{"formula": "cadmium sulfide", "sg": "R3m", "experimental value": "CdS (wurtzite, P63mc): band gap = 2.5 eV", "xc": "MS2", "theoretical band gap [eV]": 1.50}
{"formula": "BaNb4O6", "sg": "P4/mmm", "xc": "DFT (LDA)", "density of states within about 0.4 eV of the Fermi level [states/eV per atom]": 0.271}
{"formula": "AgCoF4", "sg": "Cmmm", "case": "(010) slab, t_film = 7.2 Å", "xc": "hybrid DFT (HSE06)", "remark": "not the ground state", "electron affinity [eV]": 5.96}
{"formula": "Heusler NbCo2Al", "sg": "Fm-3m", "case": "gallium incorporated on the aluminum sublattice (Ga_{Al}), substitution level 1/8", "xc": "DFT (r2SCAN)", "lattice constant a [Å]": 5.933, "mean distance from the doped site to its 8 nearest neighbours [Å]": 2.583, "change in volume per atom [%]": -0.076}
{"formula": "CdZnO2", "sg": "R3m", "case": "neutral vacancy on the zinc sublattice (V_{Zn}) (site 2 of 2), 32-atom simulation cell", "xc": "CAM-B3LYP", "remark": "doubtful", "theoretical widest gap near the Fermi level [eV]": 1.173}
{"formula": "Li2AuSn2", "sg": "I4_1/amd", "xc": "hybrid DFT (HSE06)", "remark": "doubtful: it includes the strain energy of another functional's geometry", "formation energy [eV/atom]": -0.46}
{"formula": "SrIn5", "sg": "Cmmm", "xc": "hybrid DFT (HSE06)", "remark": "doubtful: it includes the strain energy of another functional's geometry", "formation energy [eV/atom]": -0.23}
{"formula": "cubic antiperovskite Ca3GeO", "sg": "Pm-3m", "experimental value": "Ca3GeO (Imma): band gap = 0.8 eV (powder, diffuse reflectance)", "xc": "CAM-B3LYP", "theoretical widest gap near the Fermi level [eV]": 2.809, "theoretical gap between filled and empty levels [eV]": 2.809}
{"formula": "NbW3Mo2C3", "sg": "P3m1", "xc": "r2SCAN-L", "density of states within about 0.4 eV of the Fermi level [states/eV per atom]": 0.450}
{"formula": "LaMnGe", "sg": "P4/nmm", "case": "neutral vacancy on the manganese sublattice (V_{Mn}), 24-atom simulation cell", "xc": "HSEsol", "net spin moment of the cell [μB]": 25.59, "largest spin moment on one atom [μB]": 3.972}
{"formula": "Y6ZnTe3S2", "sg": "C2/m", "case": "phosphorus incorporated on the tellurium sublattice (P_{Te}) (site 1 of 2), substitution level 1/9", "xc": "r2SCAN+SOC", "remark": "doubtful: it includes the strain energy of another functional's geometry", "substitution energy [eV]": -0.31}
{"formula": "CsHO", "sg": "Pnma", "case": "(110) slab, t_film = 9.2 Å", "xc": "DFT (LDA)", "theoretical band gap [eV]": 2.90}
{"formula": "HfPtSi", "sg": "Pnma", "case": "zirconium incorporated on the hafnium sublattice (Zr_{Hf}), substitution level 1/8", "xc": "PET-OMAD-S+D3(BJ) (machine-learned potential)", "substitution energy [eV]": -0.21}
{"formula": "Ti2Rh3Cu", "sg": "P-3m1", "case": "(10-10) slab, t_film = 7.4 Å", "xc": "DFT (PBEsol)", "theoretical band gap [eV]": 0.00}
{"formula": "CaPdIn", "sg": "P31m", "case": "neutral vacancy on the palladium sublattice (V_{Pd}) (next to 3 Ca and 6 In), 27-atom supercell, referenced to the pure elements", "xc": "DFT (PBEsol)", "formation energy [eV]": 1.63}
{"formula": "rock-salt potassium hydride", "case": "neutral vacancy on the potassium sublattice (V_{K}), 32-atom simulation cell", "xc": "DFT (LDA)", "theoretical widest gap near the Fermi level [eV]": 3.088, "theoretical gap between filled and empty levels [eV]": 0.000}
{"formula": "Cd2SeTe", "sg": "I-42d", "xc": "Stillinger-Weber (force field)", "elastic constant C44 [GPa]": 28.49, "Poisson's ratio (Hill average)": 0.280, "longitudinal speed of sound in a polycrystal [km/s]": 3.711, "transverse speed of sound in a polycrystal [km/s]": 2.053, "elastic Debye temperature [K]": 217.5}
{"formula": "Ti2Pd3", "sg": "Cmcm", "xc": "optPBE-vdW", "density of states within about 0.4 eV of the Fermi level [states/eV per atom]": 0.940}
{"formula": "Hf2PSe", "sg": "R3m", "case": "(11-20) slab, t_film = 5.4 Å", "xc": "DFT (r2SCAN)", "mean distance to the nearest neighbour [Å]": 2.511, "distance between the film's outermost nuclei [Å]": 4.109, "shortest distance between two atoms [Å]": 2.428}
{"formula": "magnesium heptaboride", "sg": "Imma", "case": "barium incorporated on the magnesium sublattice (Ba_{Mg}) (12-fold site), substitution level 1/4", "experimental value": "undoped MgB7 (Imma): band gap = 1.9 eV (single crystal, UV-vis spectroscopy)", "xc": "HISS+SOC", "remark": "doubtful: the k-points may have missed a band edge, or a crossing of bands", "theoretical widest gap near the Fermi level [eV]": 0.228, "theoretical gap between filled and empty levels [eV]": 0.228}
{"formula": "Sc3RuCo2Ga3", "sg": "P31m", "case": "neutral gallium-on-cobalt antisite defect (Ga_{Co}), 27-atom supercell, referenced to the pure elements", "xc": "hybrid DFT (HSE06)", "remark": "doubtful: it includes the strain energy of another functional's geometry", "formation energy [eV]": -1.51}
{"formula": "Mg3Ag2Ga4Al2", "sg": "P-3m1", "case": "(0001) slab, t_film = 12.2 Å", "xc": "DFT (LDA)", "density of states within about 0.2 eV of the Fermi level [states/eV per atom]": 0.328}
{"formula": "Rh4Sn3Sb", "sg": "Pm", "case": "neutral interstitial tin (Sn_{i}), 32-atom simulation cell", "xc": "vdW-DF-C09", "remark": "doubtful: a label or description may not fit the structure that was computed", "density of states within about 0.4 eV of the Fermi level [states/eV per atom]": 0.429}
{"formula": "In3Se4", "sg": "R-3m", "case": "antimony incorporated on the indium sublattice (Sb_{In}) (6-fold site), substitution level 1/12", "xc": "DFT (LDA)", "density of states within about 0.4 eV of the Fermi level [states/eV per atom]": 0.260}
{"formula": "ZrPd2Al5", "sg": "I4/mmm", "xc": "MACE-MPA-0 (machine-learned potential)", "bulk modulus [GPa]": 135}
{"formula": "LaCuZnGa2", "sg": "I-4m2", "case": "cobalt incorporated on the copper sublattice (Co_{Cu}), substitution level 1/5", "xc": "DFT (PBEsol)", "substitution energy [eV]": 0.50}
{"formula": "Ta2Nb3Fe", "sg": "Cm", "xc": "DFT (PBEsol)", "bulk modulus [GPa]": 203}
{"formula": "Ca3Mg3In2Ga", "case": "(10-10) film, about 14 Å thick (on the ordered crystal's own axes), with Ba for the outermost Ca", "xc": "DFT (PBEsol)", "mean distance to the nearest neighbour [Å]": 3.017, "height between the outermost atoms [Å]": 13.20, "distance from a replaced site to the nearest atom of the rest of the film [Å]": 3.436}
{"formula": "Sc2Pd4ZnIn", "sg": "R-3m", "xc": "r2SCAN-L", "density of states within about 0.4 eV of the Fermi level [states/eV per atom]": 0.541}
{"formula": "YFe4Sn6", "sg": "I-42m", "case": "(001) slab, t_film = 9.4 Å", "xc": "DFT (r2SCAN)", "surface energy [J/m2]": 0.70}
{"formula": "Sr2PdAuIn4", "sg": "Amm2", "case": "(010) surface, 4.6 Å film", "xc": "r2SCAN+SOC", "density of states within about 0.2 eV of the Fermi level [states/eV per atom]": 0.739}
{"formula": "MgScZn3", "sg": "Cmcm", "case": "(001) slab, t_film = 6.5 Å", "xc": "hybrid DFT (HSE06)", "work function [eV]": 4.21}